Computed values

| Formula | Space group | Method | Remark | Magnetic moment [μB per atom] | measured |
|---|---|---|---|---|---|
| CdI2-type TiCl2 | P-3m1 | HSEsol | in its own antiferromagnetic order | 0.00 | - |
| C15 LuFe2 | Fd-3m | GGA-PBE | - | 1.01 | saturation moment per atom 0.99 μB (4.2 K, saturation magnetization) |
| EuLi2GeS4 | I-42m, No. 121 | r2SCAN0 | in its own antiferromagnetic order | 0.00 | - |
| EuK2SiSe5 | P2_1/c, No. 14 | rVV10 | in its own antiferromagnetic order | 0.00 | - |
| GaGd4SbS9 | Aea2, No. 41 | revPBE | in its own antiferromagnetic order | 0.00 | - |
| CdEuGeS4 | Ama2, No. 40 | DFT-LDA | in its own antiferromagnetic order | 0.00 | - |
| dichromium nitride | P-31m, No. 162 | optB86b-vdW | - | 0.00 | - |
| Heusler InTiNi2 | - | vdW-DF3-opt2 | - | 0.00 | - |
| platinum | Fm-3m, No. 225 | GGA-PBE | - | 0.00 | - |
| D03 triiron aluminide | - | GGA-PBE | - | 1.49 | saturation moment per atom 1.3 μB |
| perovskite potassium copper trifluoride | I4/mcm, No. 140 | revTPSS | in its own antiferromagnetic order | 0.00 | - |
| D022 VNi3 | I4/mmm | r2SCAN meta-GGA | - | 0.00 | - |
| C15 ZrV2 | Fd-3m | r2SCAN+D4 | in its own antiferromagnetic order | 0.00 | - |
| CeTe3 | Cmcm | r2SCAN+D3 | in its own antiferromagnetic order | 0.00 | - |
| nickel subsulphide | R32, No. 155 | r2SCAN0 | - | 0.80 | - |
| cerium ruthenium phosphide (CeRu4P12) | Im-3, No. 204 | PBE0 | in its own antiferromagnetic order | 0.00 | - |
| NbCo3 | P63mc | r2SCAN+D3 | - | 1.18 | NbCo3 (C15, Fd-3m): saturation moment per atom 0.128 μB |
| cubic V2MnO4 | - | BEEF-vdW | - | 0.14 | saturation moment per atom 0.3 μB (spinel, 4.2 K) |
| La-V-Al compound LaV2Al20 | Fd-3m, No. 227 | BEEF-vdW | - | 0.00 | - |
| B2 IrSc | Pm-3m, No. 221 | HSE06+D3 | - | 0.00 | - |
| schafarzikite (FeSb2O4) | - | MS2 | - | 0.00 | - |
| A15 IrTi3 | Pm-3n, No. 223 | r2SCAN+D3 | - | 0.08 | - |
| tetragonal trinickel phosphide | - | DFT-LDA | - | 0.00 | - |
| Co3Sn2S2 | R-3m | GGA-PBEsol | - | 0.14 | saturation moment per atom 0.124 μB (shandite, single crystal) |